First-principles data

Q: What does HSE06 give for NiCu2Ti5 (I4/mmm) (remark: doubtful: the average over energy may be far from the value at the Fermi level itself, and can even change the other way)?
A: The density of states within about 0.4 eV of the Fermi energy is 1.116 states/eV per atom.

Task: estimate the r2SCAN+SOC result for Ag2GeS2Te(100) surface (Imm2) (d_slab = 8.3 Å) (remark: doubtful: it includes the strain energy of another functional's geometry).
Answer: surface energy σ 0.28 J/m^2

Q: What does HSE06 give for MgCsI3(10-10) surface (P63/mmc) (d_slab = 7.0 Å)?
A: The E_vac − E_CBM is 1.42 eV.

Task: estimate the HSE06 result for a film with its surfaces parallel to the (100) planes of ZnSrAsF (about 8 Å thick, with phosphorus in place of the outermost arsenic).
Answer: E_vac − E_CBM 2.16 eV

Q: What does r2SCAN+SOC give for a Sn_Zn× center in Sn4ZnRu (I4/mcm) (supercell size: 24 atoms, reference: pure elements) (remark: doubtful: it includes the strain energy of another functional's geometry)?
A: The formation energy E_f is 1.70 eV.

Task: estimate the r2SCAN result for BiSnCuCo (P3m1).
Answer: density of states within about 0.2 eV of the Fermi energy 0.586 states/eV per atom and average Fermi velocity 5.148 10⁵ m/s

Task: estimate the r2SCAN result for a Ta_Hf center in HfSb2 (I4/mcm) (site fraction 1/8).
Answer: unit-cell edge length a 6.799 Å, unit-cell edge length c 6.138 Å, mean distance between the dopant and its 10 nearest neighbours 2.984 Å and change in average atomic volume -0.998 %

Task: estimate the LDA result for an Al_Sn center in a sheet of Sn2NbS6 (site fraction 1/8).
Answer: work function 6.37 eV

Q: What does HSE06 give for Sr2RaS3 (P-3m1)?
A: The calculated widest gap in the density of states around E_F is 3.290 eV and the calculated E_gap (HOMO-LUMO) is 3.290 eV.

Q: What does r2SCAN give for rock-salt ScS?
A: The V/N is 17.8 Å³/atom.
In experiments on it, the volume is 17.23 Å³/atom (diffraction).

Q: What does SevenNet-0 (machine-learned potential) give for HfCoSi (Pnma)?
A: The V/N is 14.5 Å³/atom.

Task: estimate the SevenNet-0 (machine-learned potential) result for a Sc_Sr center in MgSrH4 (Cmc21) (site fraction 1/8).
Answer: energy of substitution 0.58 eV